DFT-r2SCAN gives the tantalum molybdenum carbide TaMo₂C₃ (P6₃/mmc) a shear modulus of 210 GPa and an E-modulus of 524 GPa.
r2SCAN+rVV10 gives gamma-MoTe₂ (001) (slab: large) an E_ads(O) with this run's functional of 2.12 eV, an E_ads of OOH (this calculation's functional) of 4.18 eV and an adsorption energy difference (O minus OOH) calculated with the trial's exchange-correlation functional of -2.06 eV.
DFT-r2SCAN predicts that the (103) surface of Rh4Ga2Al3 (I4/mmm) has a surface formation energy of 1.4 J m-2.
DFT-r2SCAN gives Cs₂MgGeCl₆ (Amm2) a bulk modulus K of 23 GPa.
DFT-r2SCAN gives ordered In₀.₅Al₀.₅O (0001) (R3̄m) a WF of 3.9 eV.
DD-RSH-CAM with spin-orbit coupling predicts that the lithium gallium oxide LiGaO₂ (Pnma) has a theoretical bandgap energy of 7.0 eV. In experiments on LiGaO2 (Pna21), the band gap is 5.6 eV (powder, optical band gap).
DFT-r2SCAN gives Ru₂MnSn intermetallic (Fm3̄m) an atomic volume of 15 Å^3/atom.
DFT-r2SCAN gives the (001) surface of W4GeSi5 (Pmma) a WF of 4.4 eV.
DFT-r2SCAN gives the (210) facet of ScMgCu₄ intermetallic (F4̄3m) a surface formation energy of 1.7 J m-2.
DFT-r2SCAN predicts that Cs₃Ti₈O₈N₄ (P3̄m1) has a total magnetic moment per atom of 0.0 μB/atom.
r2SCAN+rVV10 predicts that the potassium thallium chloride KTl₃Cl₄ (Im3̄m) has an atomic volume of 27 Å^3/atom.
DFT-PBEsol gives CaHf₄Mo₄Sn₃B₁₂ (P3̄m1) a volumetric mass density of 8.87 g/cm^3, a ΔE vs. competing phases of 101 meV/atom and a density of states at the Fermi energy of 0.26 per eV per atom.
DFT-r2SCAN predicts that the (001) facet of CoNi₂Pt₇ intermetallic (P2/m) (remark: on (001), next to Pt) has a H₂O dissociation barrier starting from the gas-phase molecule at the r2SCAN level of 0.76 eV, a r2SCAN activation energy for dissociation of adsorbed H₂O of 1.08 eV, a r2SCAN transition-state energy for H₂O dissociation of 0.76 eV and a final-state energy for H₂O dissociation onto adjacent sites (r2SCAN) of 0.58 eV.
DFT-r2SCAN gives YZr₁₅O₁₂N₁₃ (R3) a shear modulus of 96 GPa and an E-modulus of 248 GPa.
HSE06+D3 gives Ba(PF₆)₂ (P4̄m2) a total magnetic moment per atom of 0.0 μB/atom.
DFT-r2SCAN predicts that NbMo6S8 (P1) (remark: the magnetic order is undecided) has a maximum atomic magnetic moment μ_max of 0.50 μB, a magnetic polarization J of 0.04 T, an unsigned degree of spin polarisation at EF of 88 % and a ferromagnetic stabilization energy relative to the lowest competing magnetic order of 4 meV per magnetic atom.